PBEsol gives orthorhombic MoZr2NbB8 [Pmmm, orthorhombic] an atomic volume of 9.4 A^3/atom.

PBEsol gives tetragonal TiCrCN [P4/mmm, tetragonal] an elastic constant C12 of 225.0 GPa, an elastic constant C13 of 108.2 GPa, an elastic constant C33 of 532.8 GPa, an elastic constant C44 of 155.6 GPa, a largest atomic spin magnetic moment of 1.123 Bohr magnetons and a Poisson's ratio from the Hill-averaged bulk and shear moduli of 0.226.

EAM (force field) predicts that rhombohedral Co12TaTi3 [R-3m, rhombohedral] has an atomic volume of 12.6 A^3/atom.

PBEsol gives orthorhombic HInO2 [Pmn21, orthorhombic] a calculated VBM–CBM gap of 1.97 eV. Experiment gives it an optical gap of 3.7 eV (at an unstated temperature, by diffuse reflectance, on a powder).

AM05 predicts that monoclinic Sn2Cu3Ni3 [Pm, monoclinic] (shear strain of +4.5% between the [010] and [001] directions) has a calculated VBM–CBM gap of 0.00 eV.

PET-OMAD-S (machine-learned potential) gives β-Si3N4 [P63/m] (+0.8% biaxial strain in the (11-20) plane) a ΔE vs. the undeformed cell of 1.844 meV atom⁻¹ and an avg. in-plane stress (+ = tension) of 3.502 GPa.

PBE gives rhombohedral CoB12C2 [R-3m, rhombohedral] a unit-cell parameter a of 5.593 Å and a lattice parameter c of 12.66 Å.

PBEsol predicts that orthorhombic CdPbSSe [Pmm2, orthorhombic] (remark: doubtful) has an electronic DOS in a window of about ±0.2 eV centered on the Fermi energy of 0.057 states/eV per atom.

PBE gives MnP-type WP [Pnma, orthorhombic] (uniaxial strain ε = -0.5% along [100]) an electronic DOS in a window of about ±0.2 eV centered on the Fermi energy of 0.413 states/eV per atom, a ΔE vs. the undeformed cell of 0.265 meV atom⁻¹ and a tension-positive uniaxial stress of -1.206 GPa.

PBEsol gives trigonal Al2GaAsSb2 [P3m1, trigonal] (-2.25% biaxial strain parallel to (0001)) a lowest q = 0 optical phonon frequency ν_opt (minus sign if imaginary) of 40.87 cm⁻¹.

PW91 gives HfO2 [P42/nmc] (remark: doubtful: it includes the strain energy of another functional's geometry) a relative energy (fluorite-type polymorph taken as zero) of -25.52 meV atom⁻¹.

PBE gives K2NiF4-type RuSr2O4 (uniaxial strain ε = -1% along [100]) an electronic DOS in a window of about ±0.2 eV centered on the Fermi energy of 0.482 states/eV per atom, a spin polarisation of the electronic states near the Fermi level of 8.63 %, a largest atomic spin magnetic moment of 0.204 Bohr magnetons, a ΔE vs. the undeformed cell of 0.770 meV atom⁻¹ and a tension-positive uniaxial stress of -1.683 GPa.